- MnGe (space group P213), +3% uniaxial strain along [001]: MACE-MPA-0 (machine-learned potential) V/N 13.7 Å³/atom
- HfPdNiAl (space group P63mc): LDA (VWN) (remark: doubtful: it includes the strain energy of another functional's geometry) relative total energy (P-3m1 phase taken as zero) 13.26 meV per atom
- BiSbSe2Te (space group P3m1, no. 156), using the InSbSe2Te cell parameters: GW (G0W0 from r2SCAN) theoretical bandgap 0.70 eV; vs experimental value: unstrained BiSbSe2Te (tetradymite solid solution, R-3m): band gap = 0.3 eV (77 K, scanning tunneling spectroscopy)
- Na2ZnSnTe4 (space group I-4, no. 82): r2SCAN meta-GGA V/N 35.9 Å³/atom
- HfCo2NiSi5 (space group P3m1, no. 156), +0.8% [0001] uniaxial strain: r2SCAN meta-GGA lattice parameter a 3.835 Å, lattice parameter c 9.774 Å, D_calc 6.609 g/cc, nearest-neighbor distance averaged over all atoms 2.312 Å, shortest Si–neighbor distance in the first coordination shell 2.238 Å, distance from Si to its farthest first-shell neighbor 2.900 Å
- RbZn4As3 (space group P4/mmm, no. 123): HSE06 hybrid DFT V/N 22.9 Å³/atom; vs experimental value: volume = 22.52 Å³/atom (200 K, diffraction)
- Al5Sb3Se3 (space group Pmm2): HSE06 hybrid DFT average electron effective mass 0.24 m_e
- TiZrTaSe6 (space group P3m1, no. 156): HSE06 hybrid DFT DOS within ~0.2 eV of EF 0.290 states/eV per atom
- Pt6GaSn (space group Fm-3m, no. 225), under 9 GPa: HSE06 hybrid DFT theoretical bandgap 0.00 eV
- stannite Cu2CdGeSe4 (space group I-42m), +2% biaxial strain in the (001) plane: PBEsol+D3(BJ) V/N 22.2 Å³/atom
- TiSn2PtS8 (space group Cm, no. 8): r2SCAN+rVV10 D_calc 4.802 g/cc, nearest-neighbor distance averaged over all atoms 2.450 Å, lattice parameter a 23.68 Å, lattice parameter b 3.574 Å, lattice parameter c 6.233 Å, conventional-cell β 104.9 °
- RhBiS (space group P213, no. 198), under 3 GPa: TASK (remark: doubtful) average electron effective mass 0.46 m_e